Simulation summary

We ran DFT-LDA on a 2D slab of MoSeTe in Cm (layer count 1) (remark: doubtful: it includes the strain energy of another functional's geometry) and found that its formation energy is -0.4 eV per atom.
We ran GGA-PBEsol on willemite-II Si3N4 and found that its formation energy is -1.1 eV per atom. Measurements on Si3N4 (β, P63) find a formation enthalpy of -827.8 kJ/mol, or -1.226 eV/atom.
When CsNiCl3 in P6_3/mmc is calculated with r²SCAN (remark: doubtful: it includes the strain energy of another functional's geometry), the formation energy is -1.6 eV per atom.
When BiSbTe3 in P2/m is calculated with PBE+D3(BJ), the formation energy is -0.2 eV per atom.
When As2SSeBr2 in P21/m is calculated with DFT-LDA (remark: doubtful: it includes the strain energy of another functional's geometry), the formation energy is -0.5 eV per atom.
When Ti2TaCo6Al3 in Pmm2 is calculated with DFT-LDA (remark: doubtful: it includes the strain energy of another functional's geometry), the formation energy is -0.4 eV per atom.
When ScInAlBP4 in Cm is calculated with GGA-PBEsol, the formation energy is -0.3 eV per atom.
When LiTiO2 in I4_1/amd is calculated with MACE-MPA-0 (machine-learned potential), the formation energy is -2.8 eV per atom.
We ran MACE-MPA-0 (machine-learned potential) on AlGa7C2O8 in P1 and found that its formation energy is -1.5 eV per atom.
We ran PBE+D3(BJ) on WTeS in C2/m and found that its formation energy is -0.5 eV per atom.
We ran PET-OMat-S+D3(BJ) (machine-learned potential) on a sheet of Sb2S2BrI in Pmn21 (1 layer) and found that its formation energy is -0.5 eV per atom.
When a 2D slab of ZrSnSe4 in P2/m (layer count 1) is calculated with PET-OMat-S (machine-learned potential) (remark: doubtful: it includes the strain energy of another functional's geometry), the formation energy is -0.8 eV per atom.
When Ge2SnSiO8 in Immm is calculated with GGA-PBEsol, the formation energy is -1.9 eV per atom.
We ran PET-OMAD-S (machine-learned potential) on VW in Cmmm and found that its formation energy is -0.1 eV per atom.
When Sc3Al2N5 in C2/m is calculated with PET-MAD-S 1.6 (machine-learned potential), the formation energy is -1.8 eV per atom.
We ran PBE+D3 on a 2D slab of InSbTe3 in R3m (layer count 1) (remark: doubtful: it includes the strain energy of another functional's geometry) and found that its formation energy is -0.1 eV per atom.
We ran SevenNet-0+D3(BJ) (machine-learned potential) on anti-CdCl2-type Cs2O and found that its formation energy is -1.1 eV per atom. In the lab, it shows a formation enthalpy of -346 kJ/mol (hexagonal, 298 K).
We ran DFT-LDA on AgInS2 in P3m1 (remark: doubtful: it includes the strain energy of another functional's geometry) and found that its formation energy is -0.4 eV per atom.
When a 2D slab of In6Ga2Se3S5 is calculated with PET-OMat-S (machine-learned potential), the formation energy is -0.5 eV per atom.
When Y2AsPO8 in I-4m2 is calculated with MACE-MPA-0+D3(BJ) (machine-learned potential), the formation energy is -2.9 eV per atom.
When LiSrB3S6 in Cc is calculated with r²SCAN (remark: doubtful: it includes the strain energy of another functional's geometry), the formation energy is -1.1 eV per atom.
When SrIn2P2 in P6_3/mmc is calculated with GGA-PBEsol, the formation energy is -0.6 eV per atom.
When Hf2TiSe6 in R-3 is calculated with GGA-PBE (remark: doubtful: it includes the strain energy of another functional's geometry), the formation energy is -1.2 eV per atom.
We ran GGA-PBEsol on ZnIn2Te3Se in Cm and found that its formation energy is -0.4 eV per atom.
We ran WC on Sc4AlGaN6 in Cmmm (remark: doubtful: it includes the strain energy of another functional's geometry) and found that its formation energy is -1.8 eV per atom.
When Sb4Se3Te3 in P-1 is calculated with MACE-MPA-0+D3(BJ) (machine-learned potential), the formation energy is -0.2 eV per atom.
When GeSc2Te4 in I-4m2 is calculated with GGA-PBE, the formation energy is -0.8 eV per atom.
We ran GGA-PBEsol on hexagonal CsCdBr3 and found that its formation energy is -1.4 eV per atom. Measurements on it find a formation enthalpy of -1.54 eV/atom (powder, 298.1 K, solution calorimetry).
We ran PET-OMat-S (machine-learned potential) on zinc-blende SiGe in F-43m and found that its formation energy is 0.0 eV per atom.
When CaPd5 in P6/mmm is calculated with GGA-PBE, the formation energy is -0.4 eV per atom.
When CaMgTi4O8 in Amm2 is calculated with revPBE, the formation energy is -2.8 eV per atom.
We ran GGA-PBE on B2 FeRh and found that its formation energy is -0.1 eV per atom.